Computed values

crystal, symmetry, functional, remark, volume [Å³ per atom], lab value
alpha-sodium molybdate, -, PBE+D3, -, 13.4, "volume 13.50 Å³/atom (298 K, diffraction)"
orthorhombic InKO6Te2, Pnma, optB88-vdW, -, 16.1, "volume 16.01 Å³/atom (298 K, diffraction)"
cobalt triantimonide skutterudite, -, LAK, -, 24.7, volume 23.05 Å³/atom (diffraction)
A15 V3Ga, Pm-3n, r2SCAN meta-GGA, -, 14.0, -
β-potassium hexafluoroaluminate, -, BEEF-vdW, -, 16.5, -
orthorhombic CsGdHgSe3, Cmcm, DFT-LDA, -, 29.2, "volume 30.58 Å³/atom (153 K, diffraction)"
sillenite bismuth silicon oxide, -, SCAN, -, 15.7, volume 15.63 Å³/atom (diffraction)
monoclinic boron sulfide, P21/c, PBE0, -, 25.0, volume 20.04 Å³/atom (diffraction)
orthorhombic CrCl2 (chromium(II) chloride), Pnnm, RPBE, it relaxed far from the starting structure, 38.3, volume 22.88 Å³/atom (diffraction)
Na2WO4, Fd-3m, HSE06 hybrid DFT, -, 13.7, "volume 13.59 Å³/atom (298 K, diffraction)"
rutile-type iron(II) fluoride, -, "r2SCAN+U, at 300 K with vibrations", -, 12.4, volume 12.16 Å³/atom (diffraction)
CoGa3, P42/mnm, DFT (PBEsol), -, 15.1, volume 15.60 Å³/atom (diffraction)
YB4, P4/mbm, optB86b-vdW, -, 10.1, volume 10.16 Å³/atom (diffraction)
monoclinic CoLi3MnNiO6, C2, PBE0, -, 8.3, -
CrB-type HfPt, -, r2SCAN-L, -, 18.9, HfPt (Pm-3m): volume 16.85 Å³/atom (diffraction)
matlockite-type lead fluorobromide, -, r2SCAN0, -, 22.3, volume 22.10 Å³/atom (diffraction)
monoclinic Al4W, Cm, rev-vdW-DF2, -, 16.1, -
D03-ordered triiron aluminide, -, rVV10, -, 11.9, -
1T-chromium ditelluride, -, B3LYP, -, 29.4, -
half-Heusler MnPtSn, F-43m, optB88-vdW, -, 19.9, volume 20.47 Å³/atom (diffraction)
CoB, Pnma, revPBE+D3, -, 7.5, volume 7.86 Å³/atom (diffraction)
wurtzite-stannite CdCu2S4Si, -, AM05, -, 18.8, volume 19.24 Å³/atom (diffraction)
monoclinic K2SiO3 (potassium metasilicate), P21/c, HSE06 hybrid DFT, it relaxed far from the starting structure, 17.2, volume 16.80 Å³/atom (diffraction)
tetragonal dimanganese boride, I4/mcm, AM05, -, 8.5, volume 9.29 Å³/atom (diffraction)